{"compound": "MnN (manganese mononitride)", "space_group": "P6̄2m", "method": "DFT-r2SCAN", "density of electronic states g(E) within roughly 0.2 eV on either side of the Fermi level [states/eV per atom]": 0.651, "spin polarization ratio near the Fermi energy [%]": -19.29, "maximum local spin moment [μ_B]": 3.067, "measured": "MnN (theta-MnN, tetragonally distorted NaCl type, I4/mmm): ordered moment 3.3 μB (for Mn, 300 K, neutron powder diffraction)"}
{"compound": "Ga3AlP2Bi2", "space_group": "R3m", "method": "DFT (LDA)", "density of electronic states g(E) within roughly 0.2 eV on either side of the Fermi level [states/eV per atom]": 0.084}
{"compound": "Au₂GaSb", "space_group": "R3m", "method": "DFT-HSE06", "density of electronic states g(E) within roughly 0.2 eV on either side of the Fermi level [states/eV per atom]": 0.308, "mean Fermi speed [10⁵ m/s]": 11.34}
{"compound": "NbBSe", "space_group": "R3̄m", "system": "-0.75% uniaxial strain along [1-100]", "method": "rVV10", "density of electronic states g(E) within roughly 0.2 eV on either side of the Fermi level [states/eV per atom]": 0.249, "strain energy per atom [meV atom⁻¹]": 0.694, "uniaxial stress σ (positive in tension) [GPa]": -1.896}